Computed values

TPSS gives a V_{Mg}⁰ center (next to 1 Ag, 4 Au, 6 Mg and 3 Rh) in rhombohedral Mg₄RhAu₂Ag (space group R3̄m, rhombohedral) (pure-element reservoirs, 32-atom supercell) (remark: doubtful: it includes the strain energy of another functional's geometry) an E_form of 1.37 eV.
HSEsol gives a (001) film of Ba3Ag2Sn2 (about 8 Å thick (on the ordered crystal's own axes), with In for the outermost Sn) a work function Φ of 2.62 eV.
r2SCAN+SOC predicts that Cu3Au-type Pt₃Sn has a heat of formation of -0.35 eV per atom. When it is measured, the formation enthalpy is -200 kJ/mol (give or take 0.022, at 298 K, by direct calorimetry).
DFT-r2SCAN predicts that Mn substituting for In (11-fold site) in Ni2In3 (space group P-3m1) (1 in 18) has a substitutional energy of 0.24 eV.
rMS-RPBEl gives Mg5GaSn (space group P4/mmm) a near-Fermi-level density of states (DOS, window half-width ≈ 0.4 eV) of 0.309 states/eV per atom.
PET-OMat-S (machine-learned potential) predicts that hexagonal Co₄PdNi (space group P6̄m2, hexagonal) has a lowest optical phonon frequency at Γ (imaginary shown as negative) of 71.05 cm-1.
DFT-r2SCAN gives the trigonal BaRu₂O₆(112̄0) surface (space group P3̄1m, trigonal) (film 5.3 angstroms in thickness) an ionization potential of 5.16 eV.
PET-MAD-S 1.6 (machine-learned potential) predicts that Ga4Al3InAs6Sb2 (space group Cm) has a mean atomic volume of 25.0 Å³ per atom.
DFT-r2SCAN predicts that In substituting for Si in Zr3GeSi (space group C2/m) (1 in 6) has a substitutional energy of 1.91 eV.
MS0 predicts that the tetragonal SrLa₂S₂F₄(100) surface (space group I4/mmm, tetragonal) (film 4.0 angstroms in thickness) has a theoretical band-gap energy of 3.94 eV.
PET-OMat-S+D3(BJ) (machine-learned potential) gives a V_{Ca}⁰ center in orthorhombic CaSn₂S₅ (space group Pmmn, orthorhombic) (pure-element reservoirs, 32-atom supercell) an E_form of 6.64 eV.
DFT-PBEsol gives tetragonal Sn₄SSeTe₂ (space group P4mm, tetragonal) a theoretical band-gap energy of 0.00 eV.
DFT-r2SCAN predicts that hexagonal Au₂Ag₇ (space group P6̄2m, hexagonal) has a near-Fermi-level density of states (DOS, window half-width ≈ 0.2 eV) of 0.238 states/eV per atom.
DFT-HSE06 predicts that the rhombohedral MgNiO₃(0001) surface (space group R3̄, rhombohedral) (film 4.5 angstroms in thickness) has a theoretical band-gap energy of 3.36 eV.
DFT-PBEsol gives a V_{Ba}⁰ center in tetragonal Ba₃Ir₄In₄ (space group I4̄2m, tetragonal) (pure-element reservoirs, 33-atom supercell) an E_form of 2.32 eV.
DFT-PBEsol gives the hexagonal Hf₂IrAl₃(101̄0) surface (space group P6₃/mmc, hexagonal) (film 13.5 angstroms in thickness) a near-Fermi-level density of states (DOS, window half-width ≈ 0.2 eV) of 0.869 states/eV per atom.
DFT-HSE06 predicts that monoclinic InGaTe₃ (space group P2₁/c, monoclinic) has a theoretical smallest direct gap of 1.381 eV.
AM05 gives a Cd_{Pd} center in tetragonal La₄PdAg₃ (space group P4/mmm, tetragonal) (1/4 substitution) a near-Fermi-level density of states (DOS, window half-width ≈ 0.4 eV) of 1.017 states/eV per atom.
r2SCAN+D3(BJ) predicts that a sheet of Zr2VSe6 (space group R-3) (1 layer) has a spin polarisation in the vicinity of the Fermi level of 76.20 % and a highest spin moment of any atom of 1.411 Bohr magnetons.
DFT (LDA) gives the (101) surface of Sc4Co (space group I4/m) (5.9 Å film) a work function Φ of 3.53 eV.
PET-OMat-S (machine-learned potential) predicts that the monoclinic Ti₃Rh₂Pt₂(001) surface (space group C2/m, monoclinic) (film 6.3 angstroms in thickness) has a surface formation energy of 1.86 J m⁻².
r2SCAN+D4 gives a V_{Cs}⁰ center in monoclinic Cs₂BaI₄ (space group C2/m, monoclinic) (pure-element reservoirs, 28-atom supercell) an E_form of 4.65 eV.
r2SCAN+D4 predicts that the monoclinic Ba₂BiSbO₆(010) surface (film 6.0 angstroms in thickness) (remark: doubtful: it includes the strain energy of another functional's geometry) has a surface formation energy of 0.88 J m⁻².
MS0 predicts that a Fe_{Pd} center in tetragonal Na₂PdH₄ (space group I4/mmm, tetragonal) (1/4 substitution) has a total spin magnetic moment of the cell of 2 Bohr magnetons and a highest spin moment of any atom of 2.047 Bohr magnetons.